Calculated properties

* AlPO4 (Cmcm): HSE06 HSE06 bulk modulus 130 GPa, G_HSE06 100 GPa, HSE06 Young's modulus 238 GPa [measured: bulk modulus = 118 GPa; AlPO4 (berlinite, P3121): shear modulus = 33 GPa (single crystal, 298 K, isotropic average)]